Calculated properties

With PBEsol, we obtain for Ti5Nb2NiSi8 [#6] a lattice parameter along the a axis of 4.913 angstrom, a b-axis length of 3.604 angstrom, a c-axis lattice parameter of 13.18 angstrom, a mass per unit volume of 5.066 g cm⁻³, an average nearest-neighbor distance of 2.428 angstrom and a cell angle beta (conventional cell) of 95.82 °.
Calculations on Sb2PI [#156] (at 4.5 GPa) with r²SCAN+D3(BJ) yield a lattice parameter along the a axis of 3.865 angstrom, a c-axis lattice parameter of 24.00 angstrom, a mass per unit volume of 6.439 g cm⁻³, an average nearest-neighbor distance of 2.836 angstrom, a smallest first-neighbour distance of antimony of 2.618 angstrom and a maximum distance from Sb to its first-shell neighbors of 3.229 angstrom.
Calculations on wurtzite-derived ZnSiN2 (+2% biaxial strain in the (010) plane) with PBE yield a lattice parameter along the a axis of 5.389 angstrom, a b-axis length of 6.232 angstrom, a c-axis lattice parameter of 5.174 angstrom, a mass per unit volume of 4.644 g cm⁻³, an average nearest-neighbor distance of 1.837 angstrom and a smallest first-neighbour distance of nitrogen of 1.757 angstrom. Experiment gives ZnSiN2 (Pna21) a = 5.246, b = 6.28, c = 5.022 Å (powder XRD, on the paper's own axes).
With PBE, we obtain for GaBC [#187] a lattice parameter along the a axis of 2.749 angstrom, a c-axis lattice parameter of 4.995 angstrom, a mass per unit volume of 4.700 g cm⁻³ and an average nearest-neighbor distance of 1.975 angstrom.
Calculations on HfTi3Si4 [Pmmm] (+4.5% biaxial strain in the (010) plane) with PBE yield a lattice parameter along the a axis of 3.863 angstrom, a b-axis length of 4.053 angstrom, a c-axis lattice parameter of 7.988 angstrom, a mass per unit volume of 5.768 g cm⁻³, an average nearest-neighbor distance of 2.755 angstrom and a smallest first-neighbour distance of titanium of 2.738 angstrom.
Calculations on Si7Ge3Sn4 [R3m] (at 1.5 GPa) with r2SCAN yield a lattice parameter along the a axis of 4.058 angstrom, a c-axis lattice parameter of 70.66 angstrom, a mass per unit volume of 4.397 g cm⁻³, an average nearest-neighbor distance of 2.455 angstrom, a smallest first-neighbour distance of silicon of 2.349 angstrom and a maximum distance from Si to its first-shell neighbors of 2.572 angstrom.
Calculations on Cu5Ge2 [#166] (-1.2% biaxial strain in the (0001) plane) with PBE yield a lattice parameter along the a axis of 4.077 angstrom, a c-axis lattice parameter of 20.21 angstrom, a mass per unit volume of 7.926 g cm⁻³, an average nearest-neighbor distance of 2.474 angstrom, a smallest first-neighbour distance of germanium of 2.457 angstrom and a maximum distance from Ge to its first-shell neighbors of 2.908 angstrom.
With PBE, we obtain for half-Heusler YPtBi a lattice parameter along the a axis of 6.745 angstrom, a mass per unit volume of 10.67 g cm⁻³, an average nearest-neighbor distance of 2.921 angstrom, a smallest first-neighbour distance of yttrium of 2.921 angstrom and a maximum distance from Y to its first-shell neighbors of 2.921 angstrom. As measured, YPtBi (F-43m) has a = 6.65 Å (half-Heusler, powder X-ray diffraction).
Calculations on CuZnInSb2 [Pmmm] (at 6 GPa) with PBE yield a lattice parameter along the a axis of 3.045 angstrom, a b-axis length of 3.811 angstrom, a c-axis lattice parameter of 9.315 angstrom, a mass per unit volume of 7.485 g cm⁻³, an average nearest-neighbor distance of 2.692 angstrom and a smallest first-neighbour distance of indium of 3.004 angstrom.
Calculations on Ti3Mo3Al2C4 [#156] (at 7.5 GPa) with r2SCAN yield a lattice parameter along the a axis of 2.998 angstrom, a c-axis lattice parameter of 18.44 angstrom, a mass per unit volume of 6.174 g cm⁻³, an average nearest-neighbor distance of 2.199 angstrom, a smallest first-neighbour distance of carbon of 2.057 angstrom and a maximum distance from C to its first-shell neighbors of 2.199 angstrom.
With r2SCAN, we obtain for WMo2N3 [#36] (at 2.5 GPa) a lattice parameter along the a axis of 2.837 angstrom, a b-axis length of 14.78 angstrom, a c-axis lattice parameter of 5.711 angstrom, a mass per unit volume of 11.59 g cm⁻³, an average nearest-neighbor distance of 2.162 angstrom and a smallest first-neighbour distance of nitrogen of 2.149 angstrom.
With PBEsol, we obtain for RhCo4Ni [#156] (+1.5% uniaxial strain along [1-100]) a lattice parameter along the a axis of 2.542 angstrom, a c-axis lattice parameter of 12.09 angstrom, a mass per unit volume of 9.857 g cm⁻³, an average nearest-neighbor distance of 2.445 angstrom, a smallest first-neighbour distance of rhodium of 2.504 angstrom and a maximum distance from Rh to its first-shell neighbors of 2.593 angstrom.
Calculations on MgNb2O6 [#60] with PBEsol yield a lattice parameter along the a axis of 14.20 angstrom, a b-axis length of 5.700 angstrom, a c-axis lattice parameter of 5.014 angstrom, a mass per unit volume of 5.011 g cm⁻³ and an average nearest-neighbor distance of 1.891 angstrom. Experiment gives it a = 14.188, b = 5.7, c = 5.033 Å (diffraction, on the paper's own axes) and a density of 5.04 g/cm³ (columbite).
Calculations on YScN2 [#156] (+2% biaxial strain in the (0001) plane) with PBEsol yield a lattice parameter along the a axis of 3.369 angstrom, a c-axis lattice parameter of 16.01 angstrom, a mass per unit volume of 5.125 g cm⁻³, an average nearest-neighbor distance of 2.345 angstrom, a smallest first-neighbour distance of scandium of 2.313 angstrom and a maximum distance from Sc to its first-shell neighbors of 2.320 angstrom.
Calculations on BaLa2HfO6 [R32] (at 6 GPa) with PBEsol yield a lattice parameter along the a axis of 6.168 angstrom, a c-axis lattice parameter of 14.75 angstrom, a mass per unit volume of 7.071 g cm⁻³, an average nearest-neighbor distance of 2.155 angstrom and a ⟨d_NN⟩ (La site, 6-fold coordination) of 2.351 angstrom.
With LDA, we obtain for ordered W0.75Mo0.25O3 [#123] (+2% biaxial strain in the (110) plane) a lattice parameter along the a axis of 7.589 angstrom, a c-axis lattice parameter of 3.862 angstrom, a mass per unit volume of 6.272 g cm⁻³, an average nearest-neighbor distance of 1.904 angstrom, a smallest first-neighbour distance of oxygen of 1.892 angstrom and a maximum distance from O to its first-shell neighbors of 1.931 angstrom.
Calculations on TiPtS4 [#10] with PBE+D3(BJ) yield a lattice parameter along the a axis of 5.438 angstrom, a b-axis length of 3.480 angstrom, a c-axis lattice parameter of 5.763 angstrom, a mass per unit volume of 5.655 g cm⁻³, an average nearest-neighbor distance of 2.406 angstrom and a cell angle beta (conventional cell) of 91.84 °.
Calculations on PdAu3Sn2 [#12] (-0.75% biaxial strain in the (001) plane) with PBE yield a lattice parameter along the a axis of 14.21 angstrom, a b-axis length of 3.443 angstrom, a c-axis lattice parameter of 10.38 angstrom, a mass per unit volume of 12.39 g cm⁻³, an average nearest-neighbor distance of 2.764 angstrom and a smallest first-neighbour distance of palladium of 2.784 angstrom.
With PBEsol, we obtain for ordered Hf0.25Zr0.5Ti0.25Si [#6] (+0.8% biaxial strain in the (100) plane) a lattice parameter along the a axis of 5.174 angstrom, a b-axis length of 3.765 angstrom, a c-axis lattice parameter of 6.865 angstrom, a mass per unit volume of 6.472 g cm⁻³, an average nearest-neighbor distance of 2.563 angstrom and a smallest first-neighbour distance of zirconium of 2.685 angstrom.
With PBEsol, we obtain for a nanosheet of ordered Cd0.5Zn0.5F2 (+3.6% uniaxial strain along a shortest lattice vector) a lattice parameter along the a axis of 3.408 angstrom, a b-axis length of 5.681 angstrom, an average nearest-neighbor distance of 2.078 angstrom, a thickness d from the bottommost to the topmost atom of 1.942 angstrom, a smallest first-neighbour distance of cadmium of 2.225 angstrom and a maximum distance from Cd to its first-shell neighbors of 2.247 angstrom.
With PBE, we obtain for CoCu5Sn6 [#164] a lattice parameter along the a axis of 4.135 angstrom, a c-axis lattice parameter of 15.32 angstrom, a mass per unit volume of 7.974 g cm⁻³, an average nearest-neighbor distance of 2.614 angstrom, a smallest first-neighbour distance of cobalt of 2.515 angstrom and a maximum distance from Co to its first-shell neighbors of 2.642 angstrom.
Calculations on Mg2Zn3O5 [R3m] (-1% uniaxial strain along [0001]) with PBE yield a lattice parameter along the a axis of 3.277 angstrom, a c-axis lattice parameter of 39.40 angstrom, a mass per unit volume of 4.415 g cm⁻³, an average nearest-neighbor distance of 1.988 angstrom, a smallest first-neighbour distance of magnesium of 1.984 angstrom and a maximum distance from Mg to its first-shell neighbors of 1.987 angstrom.
With PBE, we obtain for MnFe3 [C2/m] (+1.5% uniaxial strain along [001]) a lattice parameter along the a axis of 4.361 angstrom, a b-axis length of 2.451 angstrom, a c-axis lattice parameter of 8.331 angstrom, a mass per unit volume of 8.375 g cm⁻³, an average nearest-neighbor distance of 2.449 angstrom and a smallest first-neighbour distance of iron of 2.448 angstrom.
With PBEsol, we obtain for ScTaO4 [Cmmm] (-3% biaxial strain in the (100) plane) a lattice parameter along the a axis of 6.734 angstrom, a b-axis length of 6.646 angstrom, a c-axis lattice parameter of 3.019 angstrom, a mass per unit volume of 7.126 g cm⁻³, an average nearest-neighbor distance of 1.980 angstrom and a smallest first-neighbour distance of tantalum of 1.959 angstrom.
Calculations on ordered CdSe0.75S0.25 [#215] with PBE yield a lattice parameter along the a axis of 6.134 angstrom, a mass per unit volume of 5.171 g cm⁻³, an average nearest-neighbor distance of 2.624 angstrom, a smallest first-neighbour distance of selenium of 2.678 angstrom and a maximum distance from Se to its first-shell neighbors of 2.678 angstrom.
Calculations on hexagonal GaP with PBE yield a lattice parameter along the a axis of 3.880 angstrom, a c-axis lattice parameter of 6.392 angstrom, a mass per unit volume of 4.013 g cm⁻³ and an average nearest-neighbor distance of 2.380 angstrom. Measurements on GaP (P63mc) find a = 3.839, c = 6.34 Å (nanostructure, powder X-ray diffraction). Measurements on GaP (zincblende, F-43m) find a density of 4.13 g/cm³ (300 K).
Calculations on Ni5SiAs3 [C2/c] with PBE yield a lattice parameter along the a axis of 12.73 angstrom, a b-axis length of 6.350 angstrom, a c-axis lattice parameter of 6.466 angstrom and a cell angle beta (conventional cell) of 109.2 °.
Calculations on PbSi5Ge6 [#156] with PBE yield a lattice parameter along the a axis of 4.032 angstrom, a c-axis lattice parameter of 20.13 angstrom, a mass per unit volume of 4.590 g cm⁻³, an average nearest-neighbor distance of 2.450 angstrom, a smallest first-neighbour distance of germanium of 2.403 angstrom and a maximum distance from Ge to its first-shell neighbors of 2.788 angstrom.
With PBE, we obtain for HfMoNb2Si4 [#47] (at 20 GPa) a lattice parameter along the a axis of 3.488 angstrom, a b-axis length of 4.458 angstrom, a c-axis lattice parameter of 7.392 angstrom, a mass per unit volume of 8.272 g cm⁻³, an average nearest-neighbor distance of 2.525 angstrom and a ⟨d_NN⟩ (Mo site, 12-fold coordination) of 2.735 angstrom.
With r2SCAN, we obtain for pyrochlore Y2Hf2O7 [Fd-3m] a lattice parameter along the a axis of 10.44 angstrom, a mass per unit volume of 7.561 g cm⁻³, an average nearest-neighbor distance of 2.113 angstrom, a smallest first-neighbour distance of oxygen of 2.058 angstrom and a maximum distance from O to its first-shell neighbors of 2.259 angstrom.
Calculations on CoCuAl3 [#107] (-1% biaxial strain in the (001) plane) with PBEsol yield a lattice parameter along the a axis of 2.811 angstrom, a c-axis lattice parameter of 16.25 angstrom, a mass per unit volume of 5.263 g cm⁻³, an average nearest-neighbor distance of 2.488 angstrom, a smallest first-neighbour distance of cobalt of 2.432 angstrom and a maximum distance from Co to its first-shell neighbors of 2.448 angstrom.
Calculations on Co3Ag2B2 [#55] with PBE yield a lattice parameter along the a axis of 6.356 angstrom, a b-axis length of 8.879 angstrom and a c-axis lattice parameter of 2.681 angstrom.